Calculated properties

DFT-LDA predicts that Ca2SeH2 in I4/mmm, no. 139 has a c13 of 27.93 GPa, a c33 of 94.09 GPa, a c44 of 27.37 GPa, a Poisson's ratio (Hill) of 0.247, a speed of sound (longitudinal, polycrystalline) of 5.495 km/s and a polycrystalline shear wave velocity of 3.186 km/s.
HSE gives SrNbNO2 in I4cm, no. 108 (uniaxial strain ∥ [110]: +1%) a theoretical band-gap energy of 2.70 eV. Experiment gives unstrained SrNbNO2 (alloy, I4/mcm) a band gap of 1.9 eV (optical absorption edge).
GGA-PBEsol predicts that Sc4Rh4TeS3 in P-43m, no. 215 has a polycrystalline shear wave velocity of 2.474 km/s and a Debye temperature Θ_D from the average sound velocity of 318.6 K.
PBEsol+SOC predicts that RuCd2 in P4/mmm has a largest local spin magnetic moment μ_spin of 0.285 μ_B and a largest absolute orbital contribution to an atom's magnetic moment of 0.014 μ_B.
PET-OMat-S (machine-learned potential) predicts that L12 PtNi3 (+1% isotropic strain within the (001) plane) has a volume of 12.2 Å³ per atom.
HISS+SOC gives Pt3Pb in Pm-3m, no. 221 (lattice parameters set to Pt3Al values) a lowest Γ-point phonon frequency excluding acoustic modes (imaginary reported as negative) of 133.0 cm-1.
r²SCAN predicts that Cs2MoF5 in P4/mmm, no. 123 (+0.75% isotropic strain within the (001) plane) (remark: not the ground state) has a lowest Γ-point phonon frequency excluding acoustic modes (imaginary reported as negative) of 44.30 cm-1.
r2SCAN+rVV10 gives NbVNi2 in Imma, no. 74 a ΔE_f of -0.11 eV/atom.